DFT results

At the PBE level, γ-TiCu (at 12 GPa) shows a DOS near EF (about ±0.2 eV) of 0.558 states/eV per atom and an average Fermi velocity of 4.036 10⁵ m/s.
According to PBEsol, LiMnAs (P4/nmm) has a largest on-site spin moment of 3.343 Bohr magnetons. Measurements on it find an ordered moment of 3.72 μB (tetragonal, antiferromagnetic, for Mn, 1.6 K, neutron powder diffraction).
At the GW (G₀W₀@PBEsol) level, TaSbO₅ (Pm) (+3.6% uniaxial strain along [010]) shows a computed smallest direct gap of 2.438 eV.
According to rev-vdW-DF2, InB₂N₃ (Fmm2) has a mh* (harmonic average over directions) of 1.095 mₑ.
According to MACE-MPA-0 (machine-learned potential), PtAgCu₄ (Pm) (-0.5% biaxial strain in the (001) plane) has an elastic strain energy of 0.561 meV per atom and a direction-averaged in-plane stress σip (positive for tension) of -1.323 GPa.
At the PET-OMAD-S (machine-learned potential) level, ordered Sn₀.₅Si₂.₅Ge₂C (Pm) shows a volume per atom of 17.5 Å³ per atom.
According to PBE+U, Ag₂Cr₅Ge₄O₁₄ (P1) has a formation enthalpy of -1.83 eV atom⁻¹.
According to HSE06, B₂NP (P3m1) has a computed smallest direct gap of 1.816 eV.